Formula	Space group	Case	Functional	Remark	Result	observed
N₃ReSr	R3m, no. 160	-	r2SCAN	-	mean atomic volume 13 A^3/atom	-
antifluorite K2Se	Fm-3m	-	HSE06 under pressure (with r²SCAN+rVV10's cells and pressures)	-	HSE06 band gap volume deformation potential -2.52 eV; HSE06 minimum direct gap deformation potential dE_g^dir/d ln V -3.38 eV	-
BF₃HKO	P2₁, no. 4	-	r²SCAN+rVV10	-	mean atomic volume 12 A^3/atom	-
cinnabar-type mercury selenide	-	-	r²SCAN+rVV10	-	mean atomic volume 26 A^3/atom	HgSe (F-43m): volume 27.98 Å³/atom (diffraction)
GeHfTe₄	Cmc2₁, no. 36	-	r²SCAN+D4	-	exfoliation energy normalised by in-plane area 18.1 meV/Å^2; ionisation energy of a free-standing layer 4.94 eV; isolated-layer net areal moment density m/A 0 μB per nm²; calculated offset of the lowest direct gap above the band gap E_g in a free-standing single layer 0.00 eV; calculated ΔE_g (free-standing 1L − bulk) 0.49 eV	-
Ce2CdN2Se2	P42/nmc	-	r²SCAN+rVV10	-	compression modulus 79 GPa	-
BaCuMnP₂	Cmme, no. 67	-	r2SCAN	-	mean atomic volume 20 A^3/atom	-
F₆ReTl₂	P-3m1, no. 164	-	r2SCAN	-	mean atomic volume 17 A^3/atom	-
C₃N₂Ta₃Ti₂	R3m, no. 160	-	r2SCAN	-	mean atomic volume 11 A^3/atom	-
AlFe₂Sc₄Si₃	P2₁/m, no. 11	-	r2SCAN	-	mean atomic volume 17 A^3/atom	-
LiFeSe2	Pna21	-	r2SCAN	-	magnetic moment 0.0 μB per atom	-
Hf₂LaN₅Ta	Cmcm, no. 63	-	PBE	-	mean atomic volume 13 A^3/atom	-
Al₃BLa	I4mm, no. 107	-	PBE	-	formation energy per atom -0.2 eV atom⁻¹	-
BaLuF5	C2/c	-	HSE06	-	calculated direct band gap 8.30 eV	-
Br₄GdNa	P-1, no. 2	-	r²SCAN+rVV10	the magnetic order is undecided	magnetic moment 1.2 μB per atom	-
FFe₃NiO₅	P2₁, no. 4	transition: Néel	r²SCAN+U linear response, Monte Carlo	-	Néel temperature from linear-response theory 649 K	-